crystal  symmetry  system  theory  result  observed
GeBrF  P2_1/c, no. 14  -  r2SCAN+D4  volume 23.9 Å³/atom  -
cassiterite (SnO2)  -  -  DFT-r2SCAN  electronic permittivity 4.09  electronic permittivity = 4.05 (average over crystal directions)
Tb2Rh3In  R-3m, no. 166  -  a learned potential, quasi-harmonic to first order, on a structure that the potential relaxed and DFT didn't  mean linear thermal expansion at 300 K by a learned potential 11.5 10⁻⁶/K; mean linear thermal expansion from 300 to 1000 K by a learned potential 11.8 10⁻⁶/K; mean Grüneisen parameter at 300 K by a learned potential 2.13; thermal pressure coefficient at 300 K by a learned potential 4.53 MPa/K; thermal expansion along a at 300 K by a learned potential 9.6 10⁻⁶/K; thermal expansion along b at 300 K by a learned potential 9.6 10⁻⁶/K  -
Ta2MoH2  I4/mmm, no. 139  -  DFT-r2SCAN  highest vibration at Γ, without the longitudinal shift 1229 cm⁻¹; lowest optical vibration 119 cm⁻¹; frequency of H in step with its own copies 1162 cm⁻¹  -
Ga3AsS3  Pmn2_1, no. 31  -  DFT-r2SCAN  formation energy -0.65 eV/atom  -
K2Na2BaP2  R-3m, no. 166  -  r2SCAN+rVV10 with independent particles and HSE06's gap  electronic permittivity by independent particles 6.63; spread of the onset of absorption between polarisations 0.01 eV; absorption coefficient at 589 nm 7.89 per μm  -
PrMgAu2  P63/mmc  -  PBEsol, quasi-harmonic to first order  mean linear thermal expansion at 300 K by PBEsol 14.5 10⁻⁶/K; mean linear thermal expansion from 300 to 1000 K by PBEsol 14.9 10⁻⁶/K; mean Grüneisen parameter at 300 K by PBEsol 2.03; thermal pressure coefficient at 300 K by PBEsol 3.73 MPa/K  -
TlIF4  I4/mcm, no. 140  -  DFT-HSE06  net magnetic moment 0.00 μB/atom  -
SrMgNiH4  P2_13, no. 198  -  DFT-HSE06  theoretical least direct gap 2.93 eV  -
KBaTeBr  R3m, no. 160  -  DFT-HSE06  theoretical least direct gap 2.50 eV  -
Gd3B2N3  Cmmm, no. 65  -  DFT-r2SCAN  volume 13.1 Å³/atom  -
YAlC  Cmcm  -  r2SCAN, from the optical spectrum  plasma energy of the free electrons 3.77 eV  -
CaGaAlAs2  P6_3mc, no. 186  temperature: 300, grain: 50  Boltzmann equation in r2SCAN+rVV10  mean lattice thermal conductivity at 300 K by the Boltzmann equation in r2SCAN 8.27 W/(m K); lattice thermal conductivity in its worst direction at 300 K by the Boltzmann equation in r2SCAN 5.17 W/(m K); ratio of the best direction's lattice thermal conductivity to the worst's at 300 K by the Boltzmann equation in r2SCAN 1.90; mean width of the phonons, as a share of their frequency, at 300 K by the Boltzmann equation in r2SCAN 0.7 %; share of the lattice thermal conductivity that is tunnelling between modes at 300 K by the Boltzmann equation in r2SCAN 1 %; lattice thermal conductivity in r2SCAN with dispersion forces at 300 K in grains of 50 nm 4.4 W/(m K)  -
Ca2AuSb  Fm-3m, no. 225  -  DFT-r2SCAN  volume 26.3 Å³/atom  -
MnVO3  P-1, no. 2  -  r2SCAN+U  magnetisation 0.00 T  -
BaMg4Si2H2  P4_2/mnm, no. 136  -  DFT-r2SCAN  density 2.85 g/cm³; cohesive energy 2.82 eV/atom; states at Fermi level 0.019 per eV per atom  -